DFT results

According to WC, Mg2CdZn2Se5 (I-4m2) has a volume of 25.0 Å³/atom.
According to rev-vdW-DF2, HfTiSe2Te2 (P3m1) has a volume of 25.8 Å³/atom.
According to HSE, wurtzite-stannite Cu2CdGeS4 (Pmn2_1) (+0.8% uniaxial deformation along [001]) has a volume of 20.2 Å³/atom. Measurements on unstrained Cu2CdGeS4 (Pmn21) find a volume of 19.85 Å³/atom (diffraction).
At the GGA-PBEsol level, Rb5AgO2Te (P4/mmm) shows a volume of 33.2 Å³/atom.
At the HSE level, Cu2HgSnTe4 (Aem2) shows a volume of 30.3 Å³/atom.
At the PET-OMAD-S (machine-learned potential) level, InMoN2 (R-3m) shows a volume of 12.5 Å³/atom.
According to r²SCAN, MoRu2Al6 (Fmmm) (-1% (001) biaxial strain) has a volume of 14.0 Å³/atom.
According to PET-OMat-S (machine-learned potential), CaRhCoP2 (I-4m2) (under an applied pressure of 8 GPa) has a volume of 14.2 Å³/atom.
According to r²SCAN, Ru2AgNiAl4 (P4mm) has a volume of 13.6 Å³/atom.
At the PET-OMat-S (machine-learned potential) level, NbMo3Co3 (P-6m2) (-0.75% uniaxial deformation along [11-20]) shows a volume of 13.6 Å³/atom.
At the r²SCAN level, ordered Mg0.5Zn0.5O (Pmmn) shows a volume of 9.5 Å³/atom.
According to PET-OMat-S (machine-learned potential), AlBiS (Pnma) has a volume of 27.5 Å³/atom.
According to r²SCAN+rVV10, LaYO2Te (I4mm) has a volume of 20.5 Å³/atom.
At the vdW-DF3-opt2 level, Sr2CoVO6 (Fm-3m) shows a volume of 10.9 Å³/atom.
At the MACE-MPA-0 (machine-learned potential) level, La3In2Ga (P-3m1) (+1.6% (11-20) biaxial strain) shows a volume of 30.1 Å³/atom.
At the PET-MAD-S 1.6 (machine-learned potential) level, Sn6Ge5C (P3m1) shows a volume of 26.7 Å³/atom.
At the PET-OMat-S (machine-learned potential) level, Ga2Si2O7 (C2/m) shows a volume of 10.8 Å³/atom.
At the SCAN+rVV10 level, MgScIr4 (F-43m) shows a volume of 15.7 Å³/atom.
At the rVV10 level, C8H14O4 (P1) (under an applied pressure of 0.5 GPa) shows a volume of 7.8 Å³/atom. Measurements on C8H14O4 (P1) at ambient pressure find a volume of 8.53 Å³/atom (296 K, diffraction).
At the Stillinger-Weber (force field) level, Hg3S2Se (P6_3mc) (+3% (0001) biaxial strain) shows a volume of 26.9 Å³/atom.
According to HSE12s, MoPt2 (Immm) (under an applied pressure of 8 GPa) has a volume of 14.4 Å³/atom. In experiments on MoPt2 (Immm) at ambient pressure, the volume is 15.06 Å³/atom (diffraction).
At the HSE level, Ti2Co (I4/mmm) shows a volume of 14.8 Å³/atom. When Ti2Co (Fd-3m) is measured, the volume is 12.70 Å³/atom (diffraction).
At the r²SCAN level, Ga2AlN3 (P3m1) (-2% (0001) biaxial strain) shows a volume of 10.8 Å³/atom.
According to rev-vdW-DF2, ReMo3S2Se4Te2 (P3m1) has a volume of 20.6 Å³/atom.